Crystal  Space group  System  Theory  Remark  Result  measured
ordered GaP0.2As0.2Sb0.6  R3m, #160  -  PET-OMat-S (machine-learned potential)  -  formation energy per atom -0.18 eV per atom  -
Ge2HfN4  Cc, #9  +1.5% biaxial strain in the (100) plane, other dimensions held  PBEsol  -  calculated energy gap 1.37 eV  -
ordered In0.75Al0.25P0.5Sb0.5  R3m, #160  -  PBEsol  -  elastic stiffness c44 22.69 GPa; ν (Hill average) 0.303; empirical Vickers hardness estimate 3.679 GPa; longitudinal wave velocity of the polycrystalline aggregate 4.183 km s⁻¹; polycrystalline transverse sound velocity 2.222 km s⁻¹; elastic Debye temperature θD 242.1 K  -
HfSnO4  P21/m  +0.5% biaxial strain in the (010) plane  PBEsol  -  longest Hf bond length in the first coordination shell 2.350 Å; (010) out-of-plane strain -0.387 %  -
trirutile Li2TiF6  -  -0.5% uniaxial strain along [100]  PBE  -  E(ε) − E(0) 0.053 meV/atom; uniaxial stress (tension positive) -0.302 GPa  -
VMn3O8  Pmmm, #47  +1.5% biaxial strain in the (010) plane  PBE  doubtful  longest O bond length in the first coordination shell 1.972 Å; (010) out-of-plane strain -0.510 %  -
orthorhombic perovskite BaTiO3  -  -1% biaxial strain in the (010) plane  PBE  -  calculated minimum direct energy gap 2.971 eV  unstrained BaTiO3 (tetragonal, P4mm): smallest direct gap = 3.13 eV (single crystal, 298 K, from k^2 extrapolation, optical absorption edge)
MoSeTe  -  two-dimensional (2D) nanosheet, +2.4% uniaxial strain in its plane, at right angles to a shortest lattice vector  PBE  -  VBM depth below vacuum 5.06 eV  -
ordered Ga0.75Al0.25P  Amm2, #38  +1.5% biaxial strain in the (001) plane  GW (G0W0@PBE)  -  calculated minimum direct energy gap 1.955 eV  -
YAgOS  R3m  -  SevenNet-0 (machine-learned potential)  -  frequency of the lowest Γ-point optical mode (negative values denote imaginary frequencies) 86.21 1/cm  -
VWO5  Pmn21, #31  +1.2% biaxial strain in the (001) plane  LDA  -  DOS near EF (about ±0.4 eV) 0.218 states/eV per atom; spin polarization near EF 60.19 %; maximum site-projected spin moment 0.751 Bohr magnetons  -
Hf2Nb2CrN5  R3m  -4.5% biaxial strain in the (0001) plane, other dimensions held  PBEsol  -  DOS near EF (about ±0.2 eV) 0.308 states/eV per atom; maximum site-projected spin moment 1.940 Bohr magnetons; E(ε) − E(0) 104.1 meV/atom; average in-plane normal stress (+ tensile, − compressive) -39.14 GPa  -
HfZrTiN3  P3m1  -0.8% biaxial strain in the (0001) plane  MACE-MPA-0 (machine-learned potential)  -  E(ε) − E(0) 2.000 meV/atom; average in-plane normal stress (+ tensile, − compressive) -3.604 GPa  -
KInTe2  I4/mcm  +1.5% biaxial strain in the (110) plane  HSE06@PBE  -  calculated energy gap 1.67 eV  -
alpha-cristobalite SiO2  -  -  PBE  -  atomic volume 15.3 A^3/atom  volume = 14.35 Å³/atom (diffraction)
ordered LiTa0.5Nb0.5O3  R-3, #148  at 8 GPa  PBEsol  doubtful: the k-points may have missed a band edge, or a crossing of bands  hole conductivity effective mass (directional harmonic mean) 0.807 m_0  -